Calculated properties

Task: estimate the r2SCAN result for HoB12 (space group Fm-3m).
Answer: incompressibility 226 GPa

When YB2C2 (P4/mbm) is measured, the electron–phonon coupling constant is 0.4 (polycrystal, by McMillan's formula, McMillan formula with Tc = 1.0 K).
Q: What does linear response in r²SCAN give for YB2C2 (space group P4/mbm) (spin-orbit: if heavy)?
A: The EPC constant λ is 0.49.

Task: estimate the r2SCAN result for NbTaAg2O6 (space group R3).
Answer: magnetic moment 0.00 Bohr magnetons per atom

Task: estimate the strained cells' stresses (r²SCAN+rVV10) result for SnCu2BaTe2Se2 (space group P3121) (temperature: 600, bands: hse06, carriers: electrons, doping: 19).
Answer: longitudinal elastic stiffness given to AMSET 71 GPa

Q: What does r²SCAN+rVV10 give for BiGaNaSb3 (space group Pnma)?
A: The ΔE_f is -0.19 eV atom⁻¹.

Q: What does r2SCAN give for Be11Ni2 (space group I-43m)?
A: The volume is 8.3 Å^3/atom.

Task: estimate the r²SCAN+U result for Ni4VO8PF2 (space group Cc).
Answer: calculated band gap E_g 2.92 eV

Task: estimate the r2SCAN result for a (150)-oriented surface of LaSiSb (space group Cmcm).
Answer: E_surf 0.85 J m-2

Task: estimate the r2SCAN result for Zn2Cd9La (space group I41/amd).
Answer: modulus of rigidity 30 GPa and Young's modulus (Y) 78 GPa

Task: estimate the r2SCAN result for Sc2VRu3 (space group P63/mmc).
Answer: incompressibility 180 GPa

Task: estimate the r2SCAN result for BeLi2SiO4 (space group I-4).
Answer: ΔE_f -2.81 eV atom⁻¹

Q: What does r2SCAN give for Co2NbSc2 (space group Immm)?
A: The mass density is 5.92 g cm⁻³, the formation energy ΔE_cp relative to the most competing phases is 125 meV per atom, the cohesive energy of the solid is 4.90 eV atom⁻¹ and the N(E_F) is 0.69 per eV per atom.

In the lab, Lu2Si2O7 (C2/m) shows a density of 6.23 g/cm³ (thortveitite type, monoclinic).
Task: estimate the r2SCAN result for Lu2Si2O7 (space group C2/m).
Answer: mass density 6.24 g cm⁻³, formation energy ΔE_cp relative to the most competing phases -20 meV per atom and cohesive energy of the solid 6.93 eV atom⁻¹

Q: What does r2SCAN give for AlBe2LiS4 (space group Pna21)?
A: The volume is 16.8 Å^3/atom.

Task: estimate the r2SCAN result for the (110) surface of TaNb2O6 (space group P42/mnm).
Answer: E_surf 1.16 J m-2

Task: estimate the anisotropic Eliashberg theory in r²SCAN result for Ru5Si3 (space group Pbam) (spin-orbit: if heavy).
Answer: anisotropic Migdal–Eliashberg critical temperature T_c (r²SCAN, SOC-corrected where applicable) 5.4 K

As measured, BeO (P63mc) has a thermal conductivity of 270 W/(m K) (ceramic, 298 to 573 K).
Task: estimate the Boltzmann equation in the hybrid HSE06 result for wurtzite BeO (space group P63mc) (temperature: 300).
Answer: orientationally averaged κ_ph at T = 300 K from the BTE with HSE06 force constants 389.00 W m-1 K-1, lattice thermal conductivity along the least conductive direction at 300 K (BTE, HSE06) 382.53 W m-1 K-1, max/min LTC anisotropy at 300 K (DFT-HSE06 + BTE) 1.03, mean frequency-normalised phonon linewidth at 300 K from HSE06 Boltzmann transport 0.17 % and HSE06 BTE fraction of phonon thermal conductivity arising from intermode tunneling at 300 K 0.02 %

Task: estimate the r²SCAN+rVV10, with independent particles result for W4Ta3GeSi13 (space group I4mm).
Answer: optical constant k of the film at 365 nm 2.40 and film n at 365 nm 4.00

Q: What does HSE06 give for Ag2SiO3 (space group P212121)?
A: The calculated band gap E_g is 2.03 eV.

Q: What does Boltzmann equation in the hybrid HSE06 give for LaErSc2O6 (space group Pmc21) (temperature: 300)?
A: The Tr(κ_ph)/3 at 300 K at the HSE06 level is 2.24 W m-1 K-1, the lattice thermal conductivity along the least conductive direction at 300 K (BTE, HSE06) is 1.98 W m-1 K-1, the max/min LTC anisotropy at 300 K (DFT-HSE06 + BTE) is 1.20, the mean frequency-normalised phonon linewidth at 300 K from HSE06 Boltzmann transport is 4.20 % and the HSE06 BTE fraction of phonon thermal conductivity arising from intermode tunneling at 300 K is 23.00 %.

Q: What does r2SCAN give for a (0001)-oriented surface of Na3BSe3 (space group P63/m)?
A: The ionization potential is 5.33 eV.

Task: estimate the r²SCAN+DMFT at 600 K, paramagnetic result for Co3Bi2O9 (space group I23) (double counting: following, kelvin: 600).
Answer: band gap of the paramagnetic state from DMFT 0.0 eV

Q: What does HSE06 give for NaTa3Ir3CuSnGeSb2 (space group R3m) (remark: without scattering by electrons)?
A: The BTE-calculated a-axis lattice thermal conductivity κ_L at T = 300 K at the HSE06 level is 2.11 W m-1 K-1, the lattice thermal conductivity along the b axis at 300 K from the Boltzmann transport equation with HSE06 is 2.11 W m-1 K-1, the lattice part of the thermal conductivity parallel to c at 300 K (Boltzmann transport theory, HSE06 hybrid DFT) is 0.21 W m-1 K-1, the direction-averaged LTC in the isotopically pure limit at 300 K (phonon BTE at the HSE06 level) is 1.49 W m-1 K-1 and the BTE-calculated κ_latt in the direction of easiest heat flow at 300 K (DFT-HSE06) is 2.11 W m-1 K-1.

Task: estimate the r2SCAN result for CoMn7 (space group Im-3m).
Answer: largest site-resolved magnetic moment 3.70 μB, saturation magnetisation μ_0M_s 0.60 T, absolute DOS spin polarization at E_F 19 % and energy of the lowest non-ferromagnetic order relative to the ferromagnetic state -199 meV per magnetic atom

Q: What does r2SCAN give for a (100)-oriented surface of ZrGeO4 (space group I41/amd)?
A: The ionization potential is 7.57 eV.

Task: estimate the r2SCAN result for LaOBr (space group P4/nmm).
Answer: r2SCAN high-frequency relative permittivity 4.30

Q: What does r²SCAN+rVV10 give for Ac4As3 (space group I-43d)?
A: The largest site-resolved magnetic moment is 0.12 μB, the saturation magnetisation μ_0M_s is 0.09 T and the absolute DOS spin polarization at E_F is 36 %.

Task: estimate the Boltzmann equation in PET-MAD, on a structure that the potential relaxed and DFT didn't result for BeZn2S3 (space group Imm2) (temperature: 300).
Answer: κ_C/(κ_P + κ_C) at 300 K (phonon BTE, ML potential) 0.36 %, relative weight of the four-phonon channel in the scattering of phonons that carry heat, from MLIP-based Boltzmann transport at 300 K 7.9 %, phonon mean free path at 50% cumulative lattice thermal conductivity at 300 K (BTE, machine-learning potential) 204.2 nm, MLIP lattice thermal conductivity in the a direction at 300 K from the phonon BTE 24.68 W m-1 K-1, lattice thermal conductivity along the b axis at 300 K from the Boltzmann transport equation with a machine-learning potential 17.28 W m-1 K-1 and phonon thermal conductivity along the c axis at 300 K from the BTE with an ML potential 19.02 W m-1 K-1

Task: estimate the phonons alone in r²SCAN, at 300 K result for Ni2La2Te (space group R-3m).
Answer: electron mean free path λ at 300 K (r2SCAN) 3.2 nm

Task: estimate the r²SCAN+rVV10 result for Hf2Te3 (space group R3m).
Answer: ΔE_f -0.83 eV atom⁻¹

Q: What does r2SCAN give for Th4CaP5 (space group I4/m)?
A: The transparency bandwidth above the lowest plasmon energy is 0.26 eV, the hyperbolic window width ΔE is 0.00 eV, the chroma in the L*a*b* color space is 7, the lightness L* is 60, the a* is -5 and the b* color value (+ yellow, − blue) is -5.

Q: What does r²SCAN+rVV10 give for NF3 (space group Fd-3)?
A: The volume is 16.1 Å^3/atom.